Computed values

DyCrO4 [I4122] by r2SCAN+U (remark: 4f levels left out; 4f moments left out) → pressure coefficient of the band gap dE_g/dP 1.9 meV/GPa, theoretical dE_g/d ln V -0.26 eV, theoretical direct-gap volume deformation potential a_V 0.20 eV, volume dependence of the magnetic moment, ∂ln m/∂ln V 0.38, hydrostatic bulk modulus 141 GPa
Cu3O2(BO3) [P21/c] by r2SCAN → pressure coefficient of the band gap dE_g/dP -33.9 meV/GPa, theoretical dE_g/d ln V 1.73 eV, theoretical direct-gap volume deformation potential a_V 2.42 eV, volume dependence of the magnetic moment, ∂ln m/∂ln V -0.45, hydrostatic bulk modulus 50.9 GPa
beta-molybdic anhydride [P21/c] by r2SCAN → pressure coefficient of the band gap dE_g/dP 123 meV/GPa, theoretical dE_g/d ln V -3.11 eV, theoretical direct-gap volume deformation potential a_V -3.11 eV, hydrostatic bulk modulus 25.2 GPa
HfRuTe [F-43m] by r2SCAN → pressure coefficient of the band gap dE_g/dP 50.1 meV/GPa, theoretical dE_g/d ln V -7.86 eV, theoretical direct-gap volume deformation potential a_V -7.86 eV, hydrostatic bulk modulus 157 GPa
ε-indium(II) selenide [P-6m2] by r2SCAN+rVV10 → pressure coefficient of the band gap dE_g/dP -26.4 meV/GPa, theoretical dE_g/d ln V 0.67 eV, theoretical direct-gap volume deformation potential a_V 0.67 eV, hydrostatic bulk modulus 25.4 GPa [observed: InSe (phase not stated): bulk modulus 24 GPa]
C30H24Cl6N4O8Zn2 [P-1] by r2SCAN+rVV10 → pressure coefficient of the band gap dE_g/dP 28.6 meV/GPa, theoretical dE_g/d ln V -0.35 eV, theoretical direct-gap volume deformation potential a_V -0.36 eV, hydrostatic bulk modulus 12.2 GPa
Mn2SnCl6 [P-31m] by r2SCAN+U+rVV10 → pressure coefficient of the band gap dE_g/dP -17.4 meV/GPa, theoretical dE_g/d ln V 0.71 eV, theoretical direct-gap volume deformation potential a_V 0.72 eV, volume dependence of the magnetic moment, ∂ln m/∂ln V 0.02, hydrostatic bulk modulus 40.9 GPa
cesium tetrafluorooxovanadate(V) (CsVOF4) [Pnma] by r2SCAN → pressure coefficient of the band gap dE_g/dP -2.9 meV/GPa, theoretical dE_g/d ln V 0.06 eV, theoretical direct-gap volume deformation potential a_V 0.37 eV, hydrostatic bulk modulus 19.5 GPa
LaScO2Te [Cmcm] by r2SCAN → pressure coefficient of the band gap dE_g/dP 24.9 meV/GPa, theoretical dE_g/d ln V -1.86 eV, theoretical direct-gap volume deformation potential a_V -1.60 eV, hydrostatic bulk modulus 74.5 GPa
BiMg2O2(PO4) [Pnma] by r2SCAN → pressure coefficient of the band gap dE_g/dP 20.3 meV/GPa, theoretical dE_g/d ln V -1.93 eV, theoretical direct-gap volume deformation potential a_V -1.96 eV, hydrostatic bulk modulus 94.7 GPa
pyrite-type MnSe2 [Pa-3] by r2SCAN → pressure coefficient of the band gap dE_g/dP -61.9 meV/GPa, theoretical dE_g/d ln V 3.48 eV, volume dependence of the magnetic moment, ∂ln m/∂ln V 0.24, hydrostatic bulk modulus 56.3 GPa [observed: bulk modulus 56.1 GPa (powder, synchrotron X-ray diffraction in a diamond-anvil cell)]
C2H3CuN4 [P21/c] by r2SCAN+rVV10 → pressure coefficient of the band gap dE_g/dP -86.4 meV/GPa, theoretical dE_g/d ln V 2.26 eV, theoretical direct-gap volume deformation potential a_V 1.64 eV, hydrostatic bulk modulus 26.1 GPa
ScNb3S6 [P6322] by r2SCAN → pressure coefficient of the band gap dE_g/dP -3.7 meV/GPa, theoretical dE_g/d ln V 0.34 eV, theoretical direct-gap volume deformation potential a_V -1.64 eV, hydrostatic bulk modulus 92.7 GPa
strontium hydride bromide (SrHBr) [P4/nmm] by r2SCAN → pressure coefficient of the band gap dE_g/dP -83.7 meV/GPa, theoretical dE_g/d ln V 2.92 eV, theoretical direct-gap volume deformation potential a_V 2.92 eV, hydrostatic bulk modulus 34.9 GPa
CoTi4(PO4)6 [R-3] by r2SCAN+U → pressure coefficient of the band gap dE_g/dP 35.7 meV/GPa, theoretical dE_g/d ln V -4.06 eV, theoretical direct-gap volume deformation potential a_V -3.99 eV, volume dependence of the magnetic moment, ∂ln m/∂ln V -0.04, hydrostatic bulk modulus 114 GPa
CsCeS2F [P21/m] by r2SCAN+rVV10 → pressure coefficient of the band gap dE_g/dP 29.0 meV/GPa, theoretical dE_g/d ln V -0.75 eV, theoretical direct-gap volume deformation potential a_V -0.74 eV, hydrostatic bulk modulus 26.0 GPa
RbNa7Co2O6 [C2/m] by r2SCAN+U → pressure coefficient of the band gap dE_g/dP 45.8 meV/GPa, theoretical dE_g/d ln V -2.32 eV, theoretical direct-gap volume deformation potential a_V -2.29 eV, volume dependence of the magnetic moment, ∂ln m/∂ln V 0.02, hydrostatic bulk modulus 50.6 GPa
Ca3ZnON2 [P4/mmm] by r2SCAN → pressure coefficient of the band gap dE_g/dP -24.5 meV/GPa, theoretical dE_g/d ln V 2.32 eV, theoretical direct-gap volume deformation potential a_V -1.68 eV, hydrostatic bulk modulus 94.4 GPa
lithium calcium aluminium fluoride (LiCAF) by r2SCAN → pressure coefficient of the band gap dE_g/dP 88.1 meV/GPa, theoretical dE_g/d ln V -6.58 eV, theoretical direct-gap volume deformation potential a_V -6.74 eV, hydrostatic bulk modulus 74.7 GPa
Tl(H2S)(SH) [P-1] by r2SCAN+rVV10 → pressure coefficient of the band gap dE_g/dP -172 meV/GPa, theoretical dE_g/d ln V 1.69 eV, theoretical direct-gap volume deformation potential a_V 1.79 eV, hydrostatic bulk modulus 9.9 GPa
indium monoarsenide (InAs) [P42/mnm] by r2SCAN+rVV10 → pressure coefficient of the band gap dE_g/dP 95.1 meV/GPa, theoretical dE_g/d ln V -5.21 eV, theoretical direct-gap volume deformation potential a_V -5.19 eV, hydrostatic bulk modulus 54.8 GPa [observed: InAs (zincblende, F-43m): pressure slope of the gap 100 meV/GPa (300 K), bulk modulus 60 GPa]
C8H9NS [P21/c] by r2SCAN+rVV10 → pressure coefficient of the band gap dE_g/dP -7.5 meV/GPa, theoretical dE_g/d ln V 0.09 eV, theoretical direct-gap volume deformation potential a_V 0.04 eV, hydrostatic bulk modulus 11.8 GPa
B2AsP [I-42d] by r2SCAN → pressure coefficient of the band gap dE_g/dP -5.7 meV/GPa, theoretical dE_g/d ln V 0.88 eV, theoretical direct-gap volume deformation potential a_V 1.16 eV, hydrostatic bulk modulus 155 GPa
dicalcium diarsenate (Ca2As2O7) [P-1] by r2SCAN → pressure coefficient of the band gap dE_g/dP 42.1 meV/GPa, theoretical dE_g/d ln V -3.66 eV, theoretical direct-gap volume deformation potential a_V -4.27 eV, hydrostatic bulk modulus 87.0 GPa
Pt3IrO8 [P63mc] by r2SCAN → pressure coefficient of the band gap dE_g/dP -3.0 meV/GPa, theoretical dE_g/d ln V 0.42 eV, theoretical direct-gap volume deformation potential a_V 0.53 eV, volume dependence of the magnetic moment, ∂ln m/∂ln V -0.22, hydrostatic bulk modulus 142 GPa
Mg2WMoO6 [P1] by r2SCAN+U → pressure coefficient of the band gap dE_g/dP -2.8 meV/GPa, theoretical dE_g/d ln V 0.52 eV, theoretical direct-gap volume deformation potential a_V 0.36 eV, volume dependence of the magnetic moment, ∂ln m/∂ln V 0.20, hydrostatic bulk modulus 183 GPa
wurtz-kesterite Li2ZnSnSe4 by r2SCAN → pressure coefficient of the band gap dE_g/dP 40.6 meV/GPa, theoretical dE_g/d ln V -1.41 eV, theoretical direct-gap volume deformation potential a_V -1.41 eV, hydrostatic bulk modulus 34.8 GPa
SrZn2P2 [I4/mmm] by r2SCAN → pressure coefficient of the band gap dE_g/dP -40.8 meV/GPa, theoretical dE_g/d ln V 2.56 eV, theoretical direct-gap volume deformation potential a_V 0.61 eV, hydrostatic bulk modulus 62.8 GPa
C2H8Cl3MnN [P21/c] by r2SCAN+rVV10 → pressure coefficient of the band gap dE_g/dP -10.2 meV/GPa, theoretical dE_g/d ln V 0.17 eV, theoretical direct-gap volume deformation potential a_V 0.63 eV, volume dependence of the magnetic moment, ∂ln m/∂ln V 0.03, hydrostatic bulk modulus 16.7 GPa
Sr2Sn3O8 [C2/m] by r2SCAN → pressure coefficient of the band gap dE_g/dP 46.6 meV/GPa, theoretical dE_g/d ln V -5.22 eV, theoretical direct-gap volume deformation potential a_V -6.12 eV, hydrostatic bulk modulus 112 GPa
C3H10I3NO3Pb [C2] by r2SCAN+rVV10 → pressure coefficient of the band gap dE_g/dP -49.9 meV/GPa, theoretical dE_g/d ln V 0.72 eV, theoretical direct-gap volume deformation potential a_V 1.12 eV, hydrostatic bulk modulus 14.4 GPa
Ca3FeN3 [Cmcm] by r2SCAN → pressure coefficient of the band gap dE_g/dP -10.0 meV/GPa, theoretical dE_g/d ln V 0.94 eV, theoretical direct-gap volume deformation potential a_V 0.71 eV, volume dependence of the magnetic moment, ∂ln m/∂ln V 0.25, hydrostatic bulk modulus 93.8 GPa